| Crystal | Space group | Case | Method | Remark | Result |
|---|---|---|---|---|---|
| Gd3In5 | No. 63 | (010) slab | r2SCAN meta-GGA | - | specific surface energy 0.96 J m-2 |
| Ta3Au | No. 129 | non-spin-polarized | r2SCAN meta-GGA | - | crystallographic density D_x 17.31 g/cc; atomization energy per atom 6.87 eV/atom; DOS at E_F 0.746 per eV per atom |
| BeHf6Cl12 | R-3 | - | r²SCAN+rVV10 | - | crystallographic density D_x 5.88 g/cc; atomization energy per atom 5.00 eV/atom |
| BiZnO3 | No. 146 | - | r2SCAN meta-GGA | - | rigidity modulus 34 GPa; modulus of elasticity in tension 95 GPa |
| Ir2Ga | Pmma | - | r2SCAN meta-GGA | - | crystallographic density D_x 17.84 g/cc; ΔE vs. competing phases 42 meV atom⁻¹; atomization energy per atom 5.95 eV/atom; DOS at E_F 0.52 per eV per atom |
| BiScSnO6 | No. 150 | - | r²SCAN+rVV10 | - | average volume per atom 12.3 Å³/atom |
| Pd4ZnAlI | No. 123 | - | r2SCAN meta-GGA | - | average volume per atom 18.1 Å³/atom |
| Cu2VI5 | Cm | - | r2SCAN meta-GGA | - | calculated band gap E_g 0.00 eV |
| Ca4La6IrPd39Al10 | Pmm2 | (001) surface | r2SCAN meta-GGA | - | specific surface energy 1.26 J m-2 |
| MnSiAs2O6 | No. 2 | element: Mn | PBEsol+U+V (U and V by linear response) | - | PBEsol+U+V band gap 3.61 eV |
| Sr7Sn23Sb2O32 | No. 1 | (100) slab | r2SCAN meta-GGA | - | specific surface energy 0.33 J m-2 |
| CaPd4Al | P6/mmm | - | r2SCAN meta-GGA | - | crystallographic density D_x 7.76 g/cc; ΔE vs. competing phases 26 meV atom⁻¹; atomization energy per atom 4.43 eV/atom; DOS at E_F 0.37 per eV per atom |
| Ni6IrCu | No. 187 | (10-10) slab | r2SCAN meta-GGA | - | specific surface energy 2.13 J m-2 |
| Mn2Ti3SnO12 | P21 | - | r²SCAN+U | the magnetic order is undecided | magnetic moment 0.33 μB per atom |
| ErScNi | I41/amd | - | r2SCAN meta-GGA | - | bulk elastic modulus 81 GPa |
| Li2Ag8Pb5Mg5S20 | No. 82 | (130) slab | r2SCAN meta-GGA | perhaps lowered by a distortion | specific surface energy 0.46 J m-2 |
| double perovskite La2MgPtO6 | - | - | HSE06 hybrid DFT | - | calculated band gap E_g 3.90 eV |
| MgBeHfO4 | No. 62 | - | HSE06 hybrid DFT | - | calculated band gap E_g 5.96 eV |
| CaAg2MgF6 | No. 14 | - | a hybrid's calculation of manganese's light (HSE06 ΔSCF on r²SCAN+U's structure, scaled to measurement) | - | emission energy E_em of Mn²⁺ 2.21 eV |
| InGaTe2 | R3m | - | HSE06 hybrid DFT | - | calculated band gap E_g 0.87 eV |
| TiGe | No. 62 | (211) slab | r2SCAN meta-GGA | - | work function 4.11 eV |
| GdIn6GaSe20 | No. 4 | - | r2SCAN meta-GGA | - | crystallographic density D_x 4.88 g/cc; ΔE vs. competing phases 68 meV atom⁻¹; atomization energy per atom 3.13 eV/atom |
| ordered W0.5Mo0.5O3 | No. 11 | (001) slab | r²SCAN+U+rVV10 | - | E_vac − E_VBM (semilocal DFT) 8.86 eV; semi-local DFT electron affinity (EA) 6.89 eV |
| Cs3Bi5O9 | No. 157 | (21-31) slab | r²SCAN+rVV10 | - | specific surface energy 0.33 J m-2 |